Calculated properties

Q: What does GGA-PBE give for Pd2Si (P63/mmc) (at 6 GPa)?
A: The cell volume per atom is 14 Å³/atom.
When Pd2Si (P-62m) at ambient pressure is measured, the volume is 13.94 Å³/atom (diffraction).

Task: estimate the GGA-PBE result for cubic Mn₄Al₁₃Ge₄ (No. 216).
Answer: largest on-site spin moment 0.400 Bohr magnetons